WC gives Cr4AgHgSe8 (F-43m) (spins up-up-down-down) a largest spin moment on one atom of 3.008 μB and an energy relative to the parallel start of 92.66 meV per Cr atom.
HSE06 predicts that LiSc2OsO6 (P2_1/c, #14) has a largest spin moment on one atom of 2.202 μB.
PBEsol predicts that LiFeHfSnO6 (R3, #146) (remark: not the ground state) has a largest spin moment on one atom of 3.987 μB.
LAK gives Pb4TiRuO8 (Cmmm) a largest spin moment on one atom of 1.505 μB.
HSE06 gives Sr2CrTaO6 (Fm-3m) (spins alternating (001) planes) a largest spin moment on one atom of 2.791 μB.
r2SCAN predicts that Mg3VO4 (Cmmm) (remark: doubtful: two programs disagree under PBEsol) has a largest spin moment on one atom of 2.536 μB.
PBEsol+SOC gives BaFeCoO6 (P312) (at 1.5 GPa) a largest spin moment on one atom of 2.028 μB and a largest orbital moment on one atom, in size of 0.017 μB.
SCAN+rVV10 gives FeNiHf2O6 (R3, #146) a largest spin moment on one atom of 3.659 μB.
HSE06 gives Sr2Cr2O5 (Pmmm) (on the lattice of Sr2Ti2O5) a largest spin moment on one atom of 2.910 μB.
r2SCAN predicts that PbPr2Sc2O7 (I4/mmm, #139) (under 4 GPa pressure) has a largest spin moment on one atom of 1.810 μB.
HSE06 gives Fe7Sn7F34 (C2/m, #12) (remark: not the ground state) a largest spin moment on one atom of 4.216 μB.
HSEsol gives MgCr5S8 (F-43m, #216) a largest spin moment on one atom of 3.667 μB.
DD-PBE0 predicts that Ba3Gd2Se6 (I4/mmm, #139) has a largest spin moment on one atom of 6.850 μB.
rVV10 gives C5H10N2NiO8 (P-1) (at 4 GPa) (remark: doubtful: the cell isn't fully relaxed) a largest spin moment on one atom of 1.613 μB.
HSE06 gives Cr2FeGaN (P4/mmm, #123) ((001) biaxial strain, ε = +2.4%) a largest spin moment on one atom of 2.571 μB.
HSE06 gives K4IrS4 (C2/m, #12) (remark: not the ground state) a largest spin moment on one atom of 1.477 μB.
HSE06+D3(BJ) gives C8H28F6N2O4V2 (P-1, #2) a largest spin moment on one atom of 1.049 μB.
HSE06 predicts that GdHgAsO (P4/nmm, #129) has a largest spin moment on one atom of 6.851 μB.
r2SCAN predicts that Cs2MgCoAg2S4 (C222, #21) has a largest spin moment on one atom of 2.414 μB and a median energy of the optical transitions of 6.137 eV.
HSE12s gives Pb2FeTaO6 (Pmm2, #25) (+2% [001] uniaxial strain, lateral dimensions fixed) (remark: not the ground state) a largest spin moment on one atom of 4.315 μB. Experimentally, unstrained Pb2FeTaO6 (alloy, R3m) has an ordered moment of 3.08 μB (for Fe, 10 K, neutron powder diffraction).
HSE06 gives CrPO4 (Cmcm, #63) (under 15 GPa pressure) a largest spin moment on one atom of 2.855 μB. In the lab, CrPO4 (β, CrVO4 type, Cmcm) at ambient pressure shows an ordered moment of 2.5 μB (for Cr, neutron diffraction).
r2SCAN predicts that pyrochlore Lu2V2O7 (alternating spin-up and spin-down (001) planes) has a largest spin moment on one atom of 0.952 μB and an energy relative to the ferromagnetic start of 16.05 meV per V atom. When Lu2V2O7 (Fd-3m) is measured, the ordered moment is 0.97 μB (powder, for V, 5 K, SQUID saturation moment per V).
HSE06 predicts that CrSn2O6 (P4_2/mnm, #136) (under uniaxial strain of -0.8% in the [110] direction) has a largest spin moment on one atom of 2.061 μB.
B1WC gives Cs2NaCrF6 (Fm-3m, #225) a largest spin moment on one atom of 2.831 μB.
r2SCAN gives Cs2RbFeF6 (I4/m, #87) (alternating spin-up and spin-down (001) planes) a largest spin moment on one atom of 4.265 μB.
PBEsol gives ilmenite NiTiO3 (R-3) (remark: not the ground state) a largest spin moment on one atom of 1.506 μB. Experiment gives it an ordered moment of 2.25 μB (powder, for Ni, neutron diffraction).
LDA gives CrSCl (P3m1) (at 6 GPa) a largest spin moment on one atom of 2.648 μB, a magnetocrystalline anisotropy (positive for an easy axis) of 0.021 meV/atom, a magnetocrystalline anisotropy per volume (positive for an easy axis) of 0.211 MJ/m³ and an orbital moment of the most magnetic element of -0.019 μB.
PBEsol gives Ti2Co3Ni2Al3 (P4mm) (at 8 GPa) (remark: doubtful) a largest spin moment on one atom of 0.034 μB.
HSE06 predicts that Mn2Hg2SeTe3 (P3m1, #156) has a largest spin moment on one atom of 4.508 μB.
r2SCAN predicts that RuCuC5N6O (I4mm, #107) has a largest spin moment on one atom of 0.705 μB and a median energy of the optical transitions of 7.238 eV.
PBEsol predicts that Rb2CoF4 (I4/mmm, #139) (alternating spin-up and spin-down (101) planes) has a largest spin moment on one atom of 2.572 μB and an energy relative to the ferromagnetic start of -11.07 meV per Co atom.
HSE06 gives CrMn2Br6 (C2/m, #12) a largest spin moment on one atom of 4.546 μB.